## perovskite BaZrS3 in Pnma
DFT (PBE) results
theoretical largest E_g near the Fermi energy: 0.993 eV
theoretical ε(lowest unoccupied) − ε(highest occupied): 0.993 eV
observed: band gap 1.88 eV (powder, diffuse reflectance)

## NaYS2 in R-3m, neutral Y vacancy, 28-atom cell
r2SCAN meta-GGA results
theoretical largest E_g near the Fermi energy: 2.621 eV
theoretical ε(lowest unoccupied) − ε(highest occupied): 0.000 eV
observed: NaYS2 (R-3m): band gap 4.01 eV (doped, band edge in photoluminescence excitation)

## Ga2Al2As3Sb in Pmm2, Sb-site Ge (Ge_Sb), on 1 of 4 sublattice sites
DFT (PBE) results
theoretical largest E_g near the Fermi energy: 0.351 eV
theoretical ε(lowest unoccupied) − ε(highest occupied): 0.000 eV

## KAuCl4 in P21/c, Zn substituting for Au (site 2 of 2), 1 in 4
HSE06@PBE results
theoretical largest E_g near the Fermi energy: 2.509 eV
theoretical ε(lowest unoccupied) − ε(highest occupied): 0.809 eV
net spin magnetisation per cell: 0.997 μ_B
largest atomic spin magnetic moment: 0.096 μ_B